HSE06+D3 predicts that Bi2S2BrI (Pmm2) (using the Lu2S2BrI cell parameters) has a calculated smallest direct gap of 2.358 eV.
SG4 gives ordered Ga0.2Al0.8N (Imm2) a calculated smallest direct gap of 2.998 eV.
r2SCANh predicts that rock-salt sodium bromide (Fm-3m) ([110]–[001] shear strain: +1.12%) has a calculated smallest direct gap of 5.661 eV, an energy relative to the unstrained structure of 0.117 meV/atom and a shear stress of 0.123 GPa. In the lab, unstrained NaBr (Fm-3m) shows a band gap of 7.1 eV.
LDA predicts that rock-salt magnesium selenide (-1.5% axial strain in the [111] direction) has a calculated smallest direct gap of 2.225 eV. In the lab, unstrained MgSe (zincblende, F-43m) shows a band gap of 4.0 eV.
HSE06 gives GeZr2O6 (Cm) a calculated smallest direct gap of 4.338 eV.
B1WC gives MgB2GeO6 (R-3) a calculated smallest direct gap of 6.451 eV.
B3LYP+SOC predicts that ordered GaTe0.125Se0.875 (P3m1) (-0.75% axial strain in the [11-20] direction) has a calculated smallest direct gap of 1.402 eV.
PBEsol+D3 predicts that CaAl2Ge2O8 (P-3) (using the SrAl2Ge2O8 cell parameters) has a calculated smallest direct gap of 3.443 eV.